Within DFT (LDA), the scandium potassium telluride ScKTe₂ [P4̄2₁m] (remark: without LO-TO splitting) is found to have a highest-frequency Γ mode without LO–TO splitting of 276 1/cm.
Within PET-OMAD-S (machine-learned potential), the barium magnesium bismuth bromide BaMgBiBr [R3̄m] (remark: without LO-TO splitting) is found to have a highest-frequency Γ mode without LO–TO splitting of 226 1/cm.
Within DFT (r2SCAN), ScAl5N6 [P3m1] (-3% biaxial strain in the (0001) plane) (remark: without LO-TO splitting) is found to have a highest-frequency Γ mode without LO–TO splitting of 894 1/cm.
ZnSnP2 [R3m] (on the lattice of ZnSnAs2) was studied in PET-MAD-S 1.6 (machine-learned potential) (remark: without LO-TO splitting), where its highest-frequency Γ mode without LO–TO splitting equals 307 1/cm.
Within DFT (PBEsol), Tl₂AgRbBrCl₃ [Pm] (remark: without LO-TO splitting) is found to have a highest-frequency Γ mode without LO–TO splitting of 205 1/cm.
Within MACE-MPA-0 (machine-learned potential), LuGeNO₂ [Imma] (remark: without LO-TO splitting) is found to have a highest-frequency Γ mode without LO–TO splitting of 706 1/cm.
GeSi3 [P-6m2] (on the lattice of SnSi3) was studied in DFT (r2SCAN) (remark: without LO-TO splitting), where its highest-frequency Γ mode without LO–TO splitting equals 440 1/cm. Experiment gives Si0.75Ge0.25 (diamond-type random alloy, Fd-3m) a highest zone-centre phonon of 502 cm⁻¹ (film, 300 K, Raman scattering).
Within DFT (PBEsol), VMoSiGe [Pmm2] (remark: without LO-TO splitting) is found to have a highest-frequency Γ mode without LO–TO splitting of 404 1/cm.
Ru₃Pt₂Ni intermetallic [P4/mmm] (+1.5% biaxial strain in the (100) plane) was studied in hybrid DFT (HSE06) (remark: without LO-TO splitting), where its highest-frequency Γ mode without LO–TO splitting equals 248 1/cm.
the sodium bismuth selenide NaBiSe₂ [R3̄m] (on the lattice of NaErSe2) was studied in DFT (PBEsol) (remark: without LO-TO splitting), where its highest-frequency Γ mode without LO–TO splitting equals 181 1/cm.
Within DFT (PBEsol), the magnesium cadmium mercury telluride MgCd₃Hg₂Te₆ [P3m1] (+3.6% uniaxial strain along [1-100], other dimensions held) (remark: doubtful: differences from other cells or methods may come from unequal k-meshes, smearings or other settings; without LO-TO splitting) is found to have a highest-frequency Γ mode without LO–TO splitting of 246 1/cm.
Within hybrid DFT (HSE06), AlGaIn₂As₃P [Cm] (+2% biaxial strain in the (001) plane) (remark: without LO-TO splitting) is found to have a highest-frequency Γ mode without LO–TO splitting of 344 1/cm.
the calcium gallium hydride CaGaH₅ [P2₁] (+3% biaxial strain in the (001) plane, other dimensions held) was studied in DFT (r2SCAN) (remark: without LO-TO splitting), where its highest-frequency Γ mode without LO–TO splitting equals 1943 1/cm.
Within DFT (r2SCAN), the scandium zirconium niobium germanide Sc₂ZrNbGe₂ [P4̄m2] (remark: without LO-TO splitting) is found to have a highest-frequency Γ mode without LO–TO splitting of 281 1/cm.
Within hybrid DFT (HSE06), CoCdOS [P4/nmm] (remark: doubtful: the run may have ended in a false, metastable or unconverged electronic or spin state; without LO-TO splitting) is found to have a highest-frequency Γ mode without LO–TO splitting of 489 1/cm.
the scandium arsenide Sc₂As [P4/nmm] was studied in hybrid DFT (HSE06) (remark: without LO-TO splitting), where its highest-frequency Γ mode without LO–TO splitting equals 317 1/cm.